Computed values

PET-OMat-S (machine-learned potential) gives InGaAlP3 (space group P3m1) a K<sub>0</sub> of 71 GPa. GFN1-xTB (tight binding) gives indium aluminum phosphide (InAlP<sub>2</sub>) (space group #156) a K<sub>0</sub> of 69 GPa. r2SCAN predicts that Mg<sub>4</sub>SnSiO<sub>8</sub> (space group #216) has a K<sub>0</sub> of 166 GPa. SevenNet-0 (machine-learned potential) gives tantalum niobium carbide (TaNbC<sub>2</sub>) (space group #74) a K<sub>0</sub> of 306 GPa. Stillinger-Weber (force field) gives Hg<sub>8</sub>S<sub>3</sub>Se<sub>3</sub>Te<sub>2</sub> (space group #156) a K<sub>0</sub> of 53 GPa. MACE-MPA-0+D3(BJ) (machine-learned potential) gives RbCl (space group P63/mmc) a K<sub>0</sub> of 12 GPa. In the lab, RbCl (Fm-3m) shows a bulk modulus of 16.2 GPa. Stillinger-Weber (force field) gives CdZn<sub>7</sub>S<sub>6</sub>Te<sub>2</sub> (space group #156) a K<sub>0</sub> of 100 GPa. PET-OMAD-S (machine-learned potential) predicts that tantalum niobium vanadium carbide (TaNbVC<sub>2</sub>) (space group #160) has a K<sub>0</sub> of 230 GPa.